Simulation summary

## IrRh2Co4 (Imm2)
DFT (PBEsol) results
cell volume per atom: 12.0 Å³/atom

## Li2CdSiTe2Se2 (C2)
rev-vdW-DF2 results
cell volume per atom: 27.0 Å³/atom

## La4In2O (I4/mmm)
SevenNet-0 (machine-learned potential) results
cell volume per atom: 30.3 Å³/atom

## NpRh3 (R-3m)
MACE-MPA-0 (machine-learned potential) results
cell volume per atom: 16.3 Å³/atom
measured: NpRh3 (Pm-3m): volume 16.41 Å³/atom (diffraction)

## Fe4Zn3 (I4/mmm)
r2SCAN meta-GGA results
remark: doubtful
cell volume per atom: 12.7 Å³/atom

## Ca2Ag (P-62m)
r2SCAN meta-GGA results
cell volume per atom: 30.6 Å³/atom

## purple plague (AuAl2) (Fm-3m)
DFT (PBEsol) results
cell volume per atom: 18.0 Å³/atom
measured: volume 18.00 Å³/atom (diffraction)

## YAl2InN4 (C2/m)
DFT-LDA results
cell volume per atom: 10.6 Å³/atom

## BiSb3P4S4 (P1)
MACE-MPA-0+D3(BJ) (machine-learned potential) results
remark: doubtful: it relaxed to a cell whose proportions differ from the given one's by over 8%
cell volume per atom: 24.2 Å³/atom

## MgZrTiO5 (C2/m)
rMS-RPBEl results
cell volume per atom: 12.8 Å³/atom

## MgPt2Ga (P63/mmc)
DFT (PBEsol) results
cell volume per atom: 16.4 Å³/atom

## MgZnIn2As2Se2 (Pm)
HSE06 hybrid DFT results
cell volume per atom: 26.8 Å³/atom

## V2SnPtS7Te (Cm)
DFT (PBEsol) results
cell volume per atom: 20.5 Å³/atom

## ScSbS2 (C2/c)
PET-OMAD-S (machine-learned potential) results
cell volume per atom: 22.9 Å³/atom

## TiNbAu8 (P4/m)
HSE06 hybrid DFT results
cell volume per atom: 17.2 Å³/atom

## Fr2NaLiTe2 (P-4m2)
r2SCAN meta-GGA results
cell volume per atom: 39.5 Å³/atom